When CdHg2S3 in I-4m2 is calculated with DFT (r2SCAN), the lattice parameter a is 4.187 Å and the unit-cell edge length c is 17.68 Å.
We ran r²SCAN+rVV10 on Pd at the Sb position in Sb2Se2Te in R-3m (1 in 14) and found that its lattice parameter a is 4.085 Å, its unit-cell edge length c is 29.37 Å, its avg. dopant–NN distance (6 neighbors) is 2.733 Å and its atomic volume change ΔΩ/Ω0 is -2.829 %.
We ran DFT (r2SCAN) on Zr substituting for La (next to 4 Cu, 10 Ge and 1 Pt) in La2PtCuGe4 in C2 (1 in 8) and found that its lattice parameter a is 4.381 Å, its lattice parameter b is 17.11 Å, its unit-cell edge length c is 4.343 Å, its avg. dopant–NN distance (15 neighbors) is 3.226 Å and its atomic volume change ΔΩ/Ω0 is -1.684 %.
When lautite (CuAsS) in Pnma is calculated with DFT (PBEsol), the lattice parameter a is 11.26 Å, the lattice parameter b is 3.755 Å, the unit-cell edge length c is 5.360 Å, the D_calc is 4.997 g/cc, the avg. NN distance rNN is 2.262 Å and the minimum nearest-neighbour distance is 2.250 Å. Experiment gives it a = 11.356, b = 3.754, c = 5.453 Å (diffraction, on the paper's own axes). Experiment gives CuAsS (lautite, Pna21) a density of 4.9 g/cm³ (measured).